Calculated properties

Crystal & Space group & Case & Theory & Calculated energy band gap [eV] & measured \\
\hline
ZrSSe & P6_3mc & two-dimensional crystal, 1 monolayer & r²SCAN & 1.18 & bulk ZrSSe (alloy, P-3m1): band gap 1.32 eV (optical absorption) \\
Pd5AlI2 & I4/mmm & sheet, 1 layer & GGA-PBE & 0.00 & - \\
CuPt-ordered In2AsSb & R3m & (11-20)-oriented surface, slab thickness = 4.4 Å & DFT-LDA & 1.23 & InAs0.50Sb0.50 (alloy, zinc blende, F-43m): band gap 0.11 eV (film, 5 K, magneto-infrared transmission) \\
BP & P63/mmc & sheet, 1 layer & DFT-LDA & 0.81 & bulk BP (F-43m): band gap 2.1 eV \\
ferroelectric orthorhombic HfO2 & - & (100)-oriented surface, slab thickness = 10.4 Å & HSE06@PBE & 5.98 & bulk HfO2 (amorphous): band gap 5.7 eV (electron energy loss spectroscopy) \\
bromargyrite (AgBr) & - & - & GGA-PBEsol & 0.50 & band gap 2.6 eV (NaCl structure, 298 K) \\
L12 MnPt3 & Pm-3m & (111)-oriented surface, slab thickness = 9.1 Å & GGA-PBE & 0.00 & - \\
Ti2SiGe & P2/m & (110) surface, 9.1 Å film & BLYP & 0.00 & - \\